Computed values

Compound; Symmetry; System; Method; Remark; Result; measured
AlGaB₂As₄; Amm2, #38; Hg_{Ga}, 1/4 substitution; HSE06; doubtful; "net spin magnetisation per cell 0.000 μB; highest spin magnetic moment among all atomic sites 0.000 μB"; -
BaGa4; I4/mmm; (100) surface, 13.6 Å film; r2SCAN; -; electron work function 3.53 eV; -
InPd₁₄Zr; P4/mmm, #123; v_{Pd}⁰ (site 5 of 5), 32-atom cell, μi = μi(pure element); r2SCAN; -; E_f 1.38 eV; -
FeNbGe; Pnma, #62; (0 0 1) slab, 10.5 Å thick film; HSE03; doubtful: it includes the strain energy of another functional's geometry; specific surface energy -0.09 J/m2; -
Bi2SbGaTe6; Pm; sheet, 2 layers; rVV10; doubtful; electron affinity 5.10 eV; -
Ga₂Al₂BaO₇; P6₃/m, #176; -; MACE-MPA-0 (machine-learned potential); -; Debye temperature from elastic wave velocities 530.9 K; -
K₆AsBi; P-6m2, #187; (11-20) slab, 5.9 Å thick film; PBEsol; -; electron affinity 1.98 eV; -
Cu₂Ag₇; C2/m, #12; -; EAM (force field); -; "G_VRH 30.44 GPa; VRH-averaged elastic modulus E 83.61 GPa; polycrystalline Poisson's ratio ν (Hill average) 0.373; longitudinal sound speed in the polycrystalline material 3.865 km s⁻¹; shear sound speed (polycrystalline) 1.737 km s⁻¹; Debye temperature from elastic wave velocities 230.8 K"; -
Pb₂RbBr₅; Fmmm, #69; -; B3PW91; -; "calculated largest energy gap near the Fermi level 4.310 eV; calculated HOMO-LUMO energy gap ΔEHL 4.310 eV"; Pb2RbBr5 (tetragonal (NH4)Pb2Br5 type, I4/mcm): optical gap = 3.36 eV (powder, 300 K, diffuse reflectance UV-Vis)
Ti6AuAs2; P31m; neutral Ti vacancy (6-fold site), 27-atom cell; r2SCAN; -; D(E) averaged from about 0.4 eV below to about 0.4 eV above EF 0.841 states/eV per atom; -
CdCu₂SiS₂Se₂; Fmm2, #42; (1 1 0) slab, 13.9 Å thick film; r2SCAN; -; ionization potential 5.59 eV; -
Pt₃CaB; P-31m, #162; v_{Pt}⁰, 30-atom supercell; HISS; -; D(E) averaged from about 0.4 eV below to about 0.4 eV above EF 0.230 states/eV per atom; -
Mg₄TeSeS₁₀; P-1, #2; -; PET-OMat-S (machine-learned potential); -; Debye temperature from elastic wave velocities 311.9 K; -
VAg₃Te₄; Pmn2₁, #31; Mo_{V}, 1/4 substitution; MACE-MPA-0 (machine-learned potential); -; energy of substitution 1.12 eV; -
Ni₅Ti₃; P4/mmm, #123; -; PBEsol; -; "stiffness matrix element C33 316.7 GPa; stiffness matrix element C44 70.94 GPa; polycrystalline Poisson's ratio ν (Hill average) 0.367"; -
Au₈Pd₈PtRuBa₆; P2, #3; -; r2SCAN; -; "D(E) averaged from about 0.4 eV below to about 0.4 eV above EF 0.392 states/eV per atom; mixing enthalpy with respect to P2 Ba₃PtPd₄Au₄ and P2 Ba₃RuPd₄Au₄ -6.337 meV/atom"; -
trivanadium tetrasulfide (V₃S₄); P6₃/m, #176; Mo_{V}, 1/12 substitution; LDA; -; D(E) averaged from about 0.4 eV below to about 0.4 eV above EF 0.545 states/eV per atom; -
AlCo₂Si₂; P-3m1, #164; Nb_{Co}, 1/12 substitution; r2SCAN; -; D(E) averaged from about 0.4 eV below to about 0.4 eV above EF 0.291 states/eV per atom; -
Ca2HfZrSb4; P2/m; Se substituting for Sb (next to 3 Ca, 1 Hf and 2 Zr), 1 in 16; r2SCAN; -; energy of substitution -1.47 eV; -
AlGa₃Au₄Sr₂; C222, #21; In_{Au} (site 3 of 3), 1/12 substitution; r2SCAN; -; D(E) averaged from about 0.4 eV below to about 0.4 eV above EF 0.396 states/eV per atom; -
Cs2RhF4Cl2; I4/mmm; (100) surface, 13.8 Å film; BEEF-vdW; -; magnetization M 0.11 μ_B/atom; -
Sn₂AlNb₅; I4/mcm, #140; (1 0 1) slab, 4.6 Å thick film; HSE06; -; calculated Eg 0.00 eV; -
Ni₃RhSi₂; Pmc2₁, #26; (0 1 0) slab, 6.9 Å thick film; HSE06; -; calculated Eg 0.00 eV; -
Fe2RhAu; I4/mmm; (100) surface, 7.6 Å film; PET-OMat-S (machine-learned potential); -; specific surface energy 1.93 J/m2; -